Calculations on Ga5AlN6 (space group Cm, monoclinic) (-2.4% uniaxial strain along [010]) with HSE06@PBE yield a calculated smallest direct gap of 3.265 eV.
With SevenNet-0 (machine-learned potential), we obtain for Tl6Sb5Bi (space group P-4m2, tetragonal) a cell volume per atom of 39.7 Å³ per atom.
With rSCAN, we obtain for Pb3WS6 (space group Fm-3m, cubic) (remark: doubtful) an electronic density of states near the Fermi level (within about 0.2 eV) of 0.194 states/eV per atom.
With PBEsol, we obtain for ZrWAl6 (space group C2/m, monoclinic) (-1% biaxial strain in the (001) plane) a first-shell W bond distance (max.) of 2.867 Å and a (001) out-of-plane strain of 0.675 %.
With r2SCAN+rVV10, we obtain for Ge2VBiS5 (space group P3m1, trigonal) (at 1.5 GPa) a net magnetic moment μ of 0.22 Bohr magnetons per atom.
With PBE, we obtain for Co5Pt3Ni2 (space group P4/mmm, tetragonal) (remark: doubtful: it includes the strain energy of another functional's geometry) a ΔHf of 0.01 eV atom⁻¹.
Calculations on Li2MgMnPd4 (space group R-3m, rhombohedral) (-1.2% biaxial strain in the (0001) plane) with PBEsol yield a cell volume per atom of 13.7 Å³ per atom.
Calculations on a sheet of Si with r2SCAN yield an electron work function of 4.68 eV.
Calculations on MgSnGe2O4 (space group I4mm, tetragonal) with LDA yield a ΔHf of -1.57 eV atom⁻¹.
With r2SCAN, we obtain for Pb3STe2 (space group I4/mmm) (-0.8% biaxial strain in the (001) plane) a cell volume per atom of 31.8 Å³ per atom.
Calculations on Hf2S3O (space group P21, monoclinic) (-1.2% biaxial strain in the (001) plane) with PBE yield an electron effective mass m* of 0.87 m_0.
With r2SCAN, we obtain for wurtzite MgTe (at 6 GPa) a cell volume per atom of 29.9 Å³ per atom. When MgTe (P63mc) at ambient pressure is measured, the volume is 33.00 Å³/atom (diffraction).